Q: What does DFT-HSE06 give for RhCoAl<sub>2</sub> [Fm-3m] (remark: doubtful: it includes the strain energy of another functional's geometry)?
A: The heat of formation is -0.89 eV per atom.

Q: What does rev-vdW-DF2 give for Zn<sub>2</sub>Hg<sub>2</sub>SeTe<sub>3</sub> [P3m1] (remark: doubtful: it includes the strain energy of another functional's geometry)?
A: The heat of formation is -0.24 eV per atom.

Q: What does DFT-HSE06 give for Ba<sub>2</sub>PtCuN [P4/mmm] (remark: doubtful: it includes the strain energy of another functional's geometry)?
A: The heat of formation is -0.39 eV per atom.

Task: estimate the DFT-PBEsol result for PbCdSe<sub>2</sub> [Pmc2<sub>1</sub>].
Answer: heat of formation -0.43 eV per atom

Q: What does PET-OMAD-S (machine-learned potential) give for Nb<sub>4</sub>Ru<sub>3</sub>Al [P4/mmm]?
A: The heat of formation is -0.19 eV per atom.

Task: estimate the BEEF-vdW result for Y<sub>2</sub>PtAu [Amm2].
Answer: heat of formation -1.05 eV per atom

Q: What does DFT (LDA) give for V<sub>6</sub>Ga<sub>2</sub>C [Immm] (remark: doubtful: it includes the strain energy of another functional's geometry)?
A: The heat of formation is -0.31 eV per atom.

Q: What does TM give for ScPt<sub>2</sub>Zn<sub>2</sub>Ga<sub>2</sub> [R-3m] (remark: doubtful: it includes the strain energy of another functional's geometry)?
A: The heat of formation is -0.68 eV per atom.

Task: estimate the DFT-r2SCAN result for Ti4CuInN2 [P-6m2].
Answer: heat of formation -1.10 eV per atom

Task: estimate the DFT-HSE06 result for ScNiPdIn [F-43m].
Answer: heat of formation -0.74 eV per atom

Q: What does PET-OMat-S+D3(BJ) (machine-learned potential) give for Na<sub>2</sub>ThBrCl<sub>5</sub> [Cm]?
A: The heat of formation is -2.23 eV per atom.

Task: estimate the TPSS result for Li5Ag [P-62m].
Answer: heat of formation -0.07 eV per atom

Task: estimate the MS-PBEl result for Ta3NbCr8 [P-4m2].
Answer: heat of formation 0.04 eV per atom

Task: estimate the optB86b-vdW result for Au<sub>4</sub>CuIn [C2/m] (remark: doubtful: it includes the strain energy of another functional's geometry).
Answer: heat of formation -0.07 eV per atom

Task: estimate the DFT-HSE06 result for Sr<sub>2</sub>PbO<sub>4</sub> [Pbam].
Answer: heat of formation -2.05 eV per atom
In experiments on it, the formation enthalpy is -1565 kJ/mol (powder, 298.15 K, isoperibol solution calorimetry in 6M HCl).

Q: What does optB88-vdW give for Ag<sub>2</sub>Al<sub>2</sub>SeS<sub>3</sub> [C2]?
A: The heat of formation is -0.91 eV per atom.

Q: What does DFT-PBEsol give for Cs<sub>2</sub>KZrOBr<sub>5</sub> [I4mm]?
A: The heat of formation is -1.98 eV per atom.

Q: What does SevenNet-l3i5 (machine-learned potential) give for LaGaF<sub>6</sub> [Fm-3m]?
A: The heat of formation is -3.42 eV per atom.

Q: What does rev-vdW-DF2 give for InGa2NSb2 [Cm] (remark: doubtful: it includes the strain energy of another functional's geometry)?
A: The heat of formation is 0.04 eV per atom.

Q: What does RPA@r2SCAN give for TaTi<sub>2</sub>AlB [P4/mmm]?
A: The heat of formation is -0.30 eV per atom.

Q: What does DFT-PBEsol give for GaAlB2As4 [Amm2]?
A: The heat of formation is 0.00 eV per atom.

Q: What does PBEsol+D3 give for ilmenite-type CaSnO<sub>3</sub>?
A: The heat of formation is -2.43 eV per atom.

Q: What does DFT-HSE06 give for β-Mg3As2 [P-3m1]?
A: The heat of formation is -0.74 eV per atom.
As measured, Mg3As2 (phase not stated) has a formation enthalpy of -88.8 kcal/mol (298 K).

Task: estimate the r2SCAN+D3(BJ) result for BaCaF<sub>4</sub> [Cmcm] (remark: doubtful: it includes the strain energy of another functional's geometry).
Answer: heat of formation -4.12 eV per atom

Q: What does WC give for Sc<sub>2</sub>CSb [P6<sub>3</sub>/mmc] (remark: doubtful: it includes the strain energy of another functional's geometry)?
A: The heat of formation is -0.86 eV per atom.

Task: estimate the AM05 result for NiZnSi [P4<sub>2</sub>/mmc].
Answer: heat of formation -0.19 eV per atom

Task: estimate the AM05 result for Ba2Sr2Ag [P4/mmm].
Answer: heat of formation 0.05 eV per atom

Task: estimate the r2SCAN+SOC result for ScHfP<sub>2</sub> [P4/mmm].
Answer: heat of formation -1.57 eV per atom

Q: What does DFT-HSE06 give for LuAlO<sub>3</sub> [P2<sub>1</sub>/m]?
A: The heat of formation is -3.41 eV per atom.

Q: What does SevenNet-l3i5 (machine-learned potential) give for LiAgAsCl<sub>6</sub> [C2]?
A: The heat of formation is -0.86 eV per atom.

Q: What does AM05 give for LiZnBiF<sub>6</sub> [P3] (remark: doubtful: it includes the strain energy of another functional's geometry)?
A: The heat of formation is -2.39 eV per atom.

Q: What does DFT-PBEsol give for BaCaTe<sub>2</sub> [R3m]?
A: The heat of formation is -1.66 eV per atom.